{"compound": "C₅BCl₂MnO₅", "space_group": "Fdd2", "system": "pressure: 3 GPa", "method": "r2SCAN+D3(BJ)", "calculated smallest direct gap [eV]": 4.004}
{"compound": "Mn5Co", "space_group": "Amm2", "method": "DFT (PBEsol)", "formation energy [eV per atom]": -0.05}
{"compound": "Sr₉Te₂SeC₉", "space_group": "P6̄2m", "method": "DFT (PBEsol)", "formation energy [eV per atom]": -0.47}
{"compound": "CrSbS₄", "system": "atomically thin sheet", "method": "DFT (r2SCAN)", "remark": "not the ground state", "density of states within about 0.4 eV of the Fermi level [states/eV per atom]": 0.348, "spin polarisation near the Fermi level [%]": 55.36, "largest spin moment on one atom [μB]": 2.860}
{"compound": "CdTeSe₂", "space_group": "C2/m", "method": "optB88-vdW", "remark": "without LO-TO splitting", "highest zone-center phonon frequency [cm⁻¹]": 189}
{"compound": "BiO₂ (bismuth tetroxide)", "space_group": "C2/c", "method": "DFT (r2SCAN)", "bulk modulus [GPa]": 82}
{"compound": "Mn₄NiC₂As", "space_group": "P6̄m2", "system": "ε_biax = +1.6% in the (112̄0) plane, all other strains zero", "method": "HISS", "net magnetic moment [μB per atom]": 1.62}
{"compound": "Zr₂Ta₂NbRu", "space_group": "C2/m", "method": "SCAN", "calculated band gap [eV]": 0.00}
{"compound": "Pb₃O₄ (lead tetroxide)", "space_group": "Pbam", "system": "ε_[100] = -0.5%, uniaxial", "method": "DFT (r2SCAN)", "volume [Å³ per atom]": 17.0, "observed": "unstrained Pb3O4 (P42/mbc): volume 18.20 Å³/atom (293 K, diffraction)"}
{"compound": "Lu2Pb2O7", "space_group": "Fd-3m", "system": "on the lattice of Lu2Ru2O7", "method": "DFT (PBEsol)", "median energy of the optical transitions [eV]": 7.599}
{"compound": "TiSnTaS6", "space_group": "P3m1", "method": "HSE06+D3(BJ)", "density of states within about 0.2 eV of the Fermi level [states/eV per atom]": 0.228}
{"compound": "ZrS₂ (zirconium(IV) sulfide)", "space_group": "R3̄m", "method": "r2SCAN+D3(BJ)", "bulk modulus [GPa]": 37, "observed": "ZrS2 (P-3m1): bulk modulus 32.7 GPa (powder, synchrotron XRD without pressure medium)"}
{"compound": "MgNdNi₂P₂", "space_group": "P3̄m1", "method": "hybrid DFT (HSE06)", "calculated band gap [eV]": 0.00}
{"compound": "Fe₁₃Ge₃", "space_group": "Pm3̄m", "system": "ε_[110] = +1.5%, uniaxial", "method": "DFT (r2SCAN)", "density [g/cm³]": 8.137, "mean distance to the nearest neighbour [Å]": 2.479, "shortest distance from Fe to its first shell of neighbours [Å]": 2.456, "longest distance from Fe to its first shell of neighbours [Å]": 2.547, "mean transverse strain [%]": -0.646}
{"compound": "In2NP", "space_group": "Cm", "method": "optB88-vdW", "remark": "doubtful: it includes the strain energy of another functional's geometry", "formation energy [eV per atom]": -0.02}
{"compound": "K2NiF4-type Sr₂FeO₄", "system": "all spins aligned parallel", "method": "DFT (r2SCAN)", "density of states within about 0.4 eV of the Fermi level [states/eV per atom]": 0.131, "spin polarisation near the Fermi level [%]": 15.73, "largest spin moment on one atom [μB]": 3.233, "observed": "Sr2FeO4 (I4/mmm): ordered moment 3.5 μB (for Fe, the largest in a cycloid that falls to 1.9 μB, at 1.8 K, by neutron diffraction, on a powder)"}